DFT results

Within DFT (PBEsol), Y3RuSn3Ge2 (space group P-62m) (-1.5% uniaxial strain along [1-100]) is found to have a theoretical band gap of 0.0 eV. Li3AgI4 (space group Pc) was studied in DFT (PBEsol), where its hole mass (harmonic mean over directions) equals 0.870 m_e, its highest zone-centre vibration of the computed cell equals 324.8 cm⁻¹ and its energy relative to the I-42m order equals -0.118 meV/atom. Within hybrid DFT (HSE06), RhCuF6 (space group C2/m) (C2/m atomic arrangement with 100% mixed pairs) is found to have a magnetic moment of 0.2 μB per atom. Within r2SCAN+D3(BJ), Mo3S2Se4 (space group P3m1) is found to have a theoretical smallest direct gap of 0.735 eV. La4IrRh3Au2 (space group Cm) (uniaxially strained by +1.5% along [100]) was studied in DFT (PBEsol), where its volume equals 22 Å³ per atom. Lu2Nb2SiO9 (space group C2/m) was studied in DFT (PBEsol), where its formation energy equals -3.0 eV per atom. Within HISS, TaNb2MoCo8 (space group P3m1) (2.5 GPa) (remark: doubtful: the cell isn't fully relaxed) is found to have a magnetic moment of 1.6 μB per atom. Within PET-OMat-S (machine-learned potential), CdZnHfSe4 (space group I-4) is found to have a shear modulus (Hill average) of 12.16 GPa, a Young's modulus (Hill average) of 30.98 GPa, an elastic constant C11 of 33.61 GPa, an elastic constant C12 of 16.14 GPa, an elastic constant C13 of 18.10 GPa and an elastic constant C33 of 34.36 GPa. ScAuPd (space group P4/mmm) was studied in DFT (PBEsol), where its formation energy equals -0.8 eV per atom. Within DFT (PBEsol), AuPF6 (space group C2/c) is found to have a mean distance to the nearest neighbour of 1.690 Å, a lattice constant a of 9.751 Å, a β of the conventional cell of 101.3 ° and a shortest distance from Au to another atom of 2.089 Å. TiPdNi4 (space group F-43m) (+1.2% uniaxial strain along [001]) was studied in WC, where its density of states within about 0.2 eV of the Fermi level equals 1.083 states/eV per atom. InAl4N2As3 (space group R3m) (at the lattice parameters of InGa4N2As3) was studied in DFT (PBEsol), where its density of states within about 0.2 eV of the Fermi level equals 0.096 states/eV per atom. Pt3Cu2 (space group R-3m) (10 GPa) was studied in DFT (r2SCAN), where its change in volume equals -3.891 %. Within PET-OMAD-S+D3(BJ) (machine-learned potential), C10H9NO2 (space group P2_1) (1 GPa) is found to have a volume of 9 Å³ per atom. In experiments on C10H9NO2 (P21) at ambient pressure, the volume is 9.85 Å³/atom (294 K, diffraction). CaMg5Se6 (space group C2/m) (+1.6% isotropic strain within the (100) plane) was studied in DFT (PBEsol), where its electron effective mass equals 0.34 electron masses. Within DFT (r2SCAN), Co2CuAl3 (space group P4/mmm) (+1.5% isotropic strain within the (100) plane) is found to have a density of states within about 0.2 eV of the Fermi level of 0.388 states/eV per atom, an energy relative to the unstrained cell of 4.790 meV/atom and a mean in-plane stress, positive in tension of 4.242 GPa. C4H5IN2O (space group P-1) (at 8 GPa) was studied in HSE06+D3(BJ), where its electron effective mass equals 1.82 electron masses. NbW2Mo8 (space group C2/m) was studied in DFT (PBEsol), where its volume equals 16 Å³ per atom. Within DFT (LDA), Hf2FeIr3 (space group Cmmm) (+1.5% uniaxial strain along [001], other dimensions held) is found to have a magnetic moment of 0.3 μB per atom. VCo (space group Pm-3m) (uniaxial [111] strain of +3%, laterally clamped) was studied in DFT (PBEsol), where its magnetic moment equals 0.9 μB per atom. Within vdW-DF-cx, Ca3PdGa3Ge2 (space group P-62m) (+3% isotropic strain within the (0001) plane) is found to have a density of states within about 0.2 eV of the Fermi level of 0.312 states/eV per atom. RbHg4Bi3 (space group P4/mmm) was studied in SevenNet-l3i5 (machine-learned potential) (remark: without LO-TO splitting), where its highest zone-center phonon equals 89 cm⁻¹. Within rVV10, TaWSn2S8 (space group P3m1) (remark: without LO-TO splitting) is found to have a highest zone-center phonon of 388 cm⁻¹. TiAl3-type VPt3 was studied in PET-OMat-S (machine-learned potential), where its bulk modulus equals 240 GPa.